{"compound": "TiAuZn2", "space_group": "F-43m", "system": "(110) surface, 4.4 Å film", "method": "HSE06", "remark": "doubtful: it includes the strain energy of another functional's geometry", "surface energy [J/m²]": 1.2}
{"compound": "Sc3Ni7P4", "space_group": "C2/m", "system": "neutral Ni vacancy (site 4 of 4), 28-atom cell, from the pure elements", "method": "HSE06", "remark": "doubtful: it includes the strain energy of another functional's geometry", "defect formation energy [eV]": 1.3}
{"compound": "hexagonal hafnium tantalum boride HfTaB4", "space_group": "P6/mmm", "system": "point defect Sc_Hf, 1 in 4", "method": "PBEsol", "density of states within about 0.4 eV of the Fermi level [states/eV per atom]": 0.199}
{"compound": "tetragonal AgZnPS4", "space_group": "I-4", "system": "point defect Ge_P, 1 in 5", "experiment": "undoped AgZnPS4 (Pna21): optical gap 2.76 eV (at an unstated temperature)", "method": "HSE06", "calculated widest gap near the Fermi level [eV]": 3.527, "calculated gap between filled and empty levels [eV]": 0.000}
{"compound": "In3Ga3P2As4", "space_group": "P3m1", "system": "Hg substituting for In (next to 4 P), 1 in 9", "method": "r2SCAN", "lattice constant a [Å]": 4.089, "lattice constant c [Å]": 20.41, "mean distance from the doped site to its 4 nearest neighbours [Å]": 2.533, "change in volume per atom [%]": -0.303}
{"compound": "orthorhombic gold tin antimonide AuSnSb2", "space_group": "Cmmm", "system": "(100) facet, 11.8 Å film", "method": "r2SCAN", "density of states within about 0.2 eV of the Fermi level [states/eV per atom]": 0.518}
{"compound": "SnTeS4", "space_group": "P2/m", "system": "sheet, 1 layer", "method": "PBEsol+D3(BJ)", "ionization potential [eV]": 5.9}
{"compound": "orthorhombic Pd-Au-Ag compound PdAu2Ag5", "space_group": "Pbam", "system": "point defect Au_Pd[0], 32-atom cell, from the pure elements", "method": "r2SCAN", "defect formation energy [eV]": 0.2}
{"compound": "orthorhombic yttrium bismuth telluride Y4BiTe3", "space_group": "Cmmm", "system": "point defect Te_Bi[0], 32-atom cell, from the pure elements", "method": "rMS-RPBEl", "remark": "doubtful: it includes the strain energy of another functional's geometry", "defect formation energy [eV]": -0.6}
{"compound": "Ca2MgSbBi", "space_group": "Cmc21", "method": "HSE06", "volume [Å³ per atom]": 31}
{"compound": "Zr3Ni4Bi2Sb2", "space_group": "Fmm2", "system": "neutral Zr vacancy (site 1 of 2), 33-atom cell, from the pure elements", "method": "r2SCAN-L", "remark": "doubtful: it includes the strain energy of another functional's geometry", "defect formation energy [eV]": 3.7}
{"compound": "tetragonal CuBS2", "space_group": "I-42d", "system": "point defect As_B, 1 in 10", "method": "r2SCAN+D3(BJ)", "substitution energy [eV]": 3.0}
{"compound": "rhombohedral sodium yttrium thallium chloride NaYTl2Cl6", "space_group": "R-3", "system": "(11-20) facet, 11.3 Å film", "method": "HISS", "electron affinity [eV]": 2.8}
{"compound": "V2Ni3", "space_group": "Cmcm", "method": "PBEsol", "volume [Å³ per atom]": 11}
{"compound": "cubic Nb-Rh compound Nb15Rh", "space_group": "Pm-3m", "system": "point defect Sc_Nb (site 4 of 4), 1 in 30", "method": "r2SCAN+SOC", "remark": "doubtful: it includes the strain energy of another functional's geometry", "substitution energy [eV]": 0.6}
{"compound": "HfZrVTeSe5", "space_group": "P1", "method": "rVV10", "net moment [μB per atom]": 0.1}